Computed values

Calculations on Ir2S3 in Pbcn with SCAN yield an average volume per atom of 15.6 Å3/atom.
Calculations on WNa3O4Cl in P4/nmm, No. 129 with rev-vdW-DF2 yield an average volume per atom of 16.7 Å3/atom. When it is measured, the volume is 16.83 Å³/atom (293 K, diffraction).
Calculations on Li2GeO3 (lithium metagermanate) in Cmc21, No. 36 with optB88-vdW yield an average volume per atom of 10.8 Å3/atom. Experimentally, it has a volume of 10.66 Å³/atom (diffraction).
With MS2, we obtain for NaCl-type strontium telluride an average volume per atom of 37.3 Å3/atom.
Calculations on spinel CdIn2O4 in Fd-3m with vdW-DF2 yield an average volume per atom of 15.2 Å3/atom. Experiment gives it a volume of 13.75 Å³/atom (diffraction).
With HSE06, we obtain for DyVO4 in I41/amd an average volume per atom of 13.2 Å3/atom. When it is measured, the volume is 13.42 Å³/atom (diffraction).
Calculations on rock-salt silver bromide in Fm-3m, No. 225 with MACE-MPA-0 (a learned potential that was trained on PBE), at its own relaxed structure and not DFT's yield an average volume per atom of 25.0 Å3/atom. In the lab, AgBr (Fm-3m) shows a volume of 24.04 Å³/atom (diffraction).
With HSEsol, we obtain for BaNaP3O9 in P212121, No. 19 an average volume per atom of 13.9 Å3/atom. Experimentally, BaNaP3O9 (P212121) has a volume of 14.02 Å³/atom (diffraction).